formula  space group  experimental value  method  volume [Å³/atom]
ZnSe  Fm-3m  ZnSe (F-43m): volume 22.76 Å³/atom (diffraction)  PW91  19.2